Q: What does r²SCAN give for intermetallic CoZn [No. 166]?
A: The largest atomic magnetic moment is 1.87 μB, the magnetisation μ0M is 0.85 T, the absolute value of the spin polarization at EF is 65 % and the magnetic energy difference ΔE = E_other − EFM (lowest-energy other order) is 5 meV per magnetic atom.

Task: estimate the r²SCAN result for α-Ti3O5.
Answer: largest atomic magnetic moment 0.52 μB, magnetisation μ0M 0.25 T, absolute value of the spin polarization at EF 100 % and magnetic energy difference ΔE = E_other − EFM (lowest-energy other order) 5 meV per magnetic atom

Task: estimate the r²SCAN+rVV10 result for TiRuTeO7 [C2].
Answer: largest atomic magnetic moment 0.99 μB and magnetisation μ0M 0.00 T

Q: What does HSE06+D3 give for gold fluoride (AuF4) [No. 43]?
A: The largest atomic magnetic moment is 0.39 μB, the magnetisation μ0M is 0.00 T and the magnetic energy difference ΔE = E_other − EFM (lowest-energy other order) is -8 meV per magnetic atom.

Task: estimate the r²SCAN result for molybdenum chromium hydride (MoCr3H4) [No. 194].
Answer: largest atomic magnetic moment 2.28 μB, magnetisation μ0M 0.47 T and absolute value of the spin polarization at EF 39 %

Task: estimate the r²SCAN result for intermetallic Hf2Co2Al [No. 127].
Answer: largest atomic magnetic moment 1.21 μB, magnetisation μ0M 0.00 T, absolute value of the spin polarization at EF 0.00 % and magnetic energy difference ΔE = E_other − EFM (lowest-energy other order) -30 meV per magnetic atom

Q: What does r²SCAN+rVV10 give for V3Tc4Mn [Im-3m]?
A: The largest atomic magnetic moment is 3.07 μB, the magnetisation μ0M is 0.26 T, the absolute value of the spin polarization at EF is 56 % and the magnetic energy difference ΔE = E_other − EFM (lowest-energy other order) is 89 meV per magnetic atom.

Q: What does r²SCAN+U give for barium cobalt fluoride (BaCo4F12) [No. 12]?
A: The largest atomic magnetic moment is 3.09 μB, the magnetisation μ0M is 0.00 T and the magnetic energy difference ΔE = E_other − EFM (lowest-energy other order) is -108 meV per magnetic atom.

Q: What does r²SCAN give for L12 Mn3Ge [No. 221]?
A: The largest atomic magnetic moment is 3.51 μB, the magnetisation μ0M is 0.00 T, the absolute value of the spin polarization at EF is 0.00 % and the magnetic energy difference ΔE = E_other − EFM (lowest-energy other order) is -115 meV per magnetic atom.
As measured, Mn3Ge (Pm-3m) has an ordered moment of 0.87 μB (powder, for Mn, saturation magnetisation per Mn). As measured, Mn3Ge (D0_22, I4/mmm) has a saturation magnetisation of 0.09 T (298 K).

Q: What does r²SCAN+U give for lithium copper oxide (LiCu2O2) [No. 62]?
A: The largest atomic magnetic moment is 0.64 μB, the magnetisation μ0M is 0.00 T and the magnetic energy difference ΔE = E_other − EFM (lowest-energy other order) is -5 meV per magnetic atom.
In experiments on LiCu2O2 (Pnma), the ordered moment is 0.85 μB (orthorhombic, for Cu, NMR and neutron diffraction).

Task: estimate the PBEsol result for vanadium manganese carbide (V3Mn3C) [No. 227].
Answer: largest atomic magnetic moment 0.88 μB, magnetisation μ0M 0.31 T, absolute value of the spin polarization at EF 14 % and magnetic energy difference ΔE = E_other − EFM (lowest-energy other order) 20 meV per magnetic atom

Q: What does r²SCAN+rVV10 give for lithium cobalt hydride (Li2CoH2) [No. 139]?
A: The largest atomic magnetic moment is 1.24 μB, the magnetisation μ0M is 0.32 T, the absolute value of the spin polarization at EF is 35 % and the magnetic energy difference ΔE = E_other − EFM (lowest-energy other order) is 7 meV per magnetic atom.

Task: estimate the r²SCAN result for yttrium cobalt titanium nitride (Y2CoTi2N5) [No. 12] (remark: the magnetic order is undecided).
Answer: largest atomic magnetic moment 0.33 μB, magnetisation μ0M 0.00 T, absolute value of the spin polarization at EF 0.00 % and magnetic energy difference ΔE = E_other − EFM (lowest-energy other order) -1.1 meV per magnetic atom

Task: estimate the r²SCAN+U result for iron platinum indium oxide (FePtInO5) [No. 1].
Answer: largest atomic magnetic moment 3.99 μB and magnetic energy difference ΔE = E_other − EFM (lowest-energy other order) -124 meV per magnetic atom

Q: What does r²SCAN give for strontium erbium ruthenium oxide (Sr3Er2Ru12O36) [No. 164] (remark: 4f moments left out)?
A: The largest atomic magnetic moment is 1.34 μB, the magnetisation μ0M is 0.00 T and the magnetic energy difference ΔE = E_other − EFM (lowest-energy other order) is -193 meV per magnetic atom.

Q: What does r²SCAN+rVV10 give for chromium iridium oxide (CrIr2O7) [No. 4] (remark: the magnetic order is undecided)?
A: The largest atomic magnetic moment is 0.19 μB, the magnetisation μ0M is 0.08 T, the absolute value of the spin polarization at EF is 10 % and the magnetic energy difference ΔE = E_other − EFM (lowest-energy other order) is 0.0 meV per magnetic atom.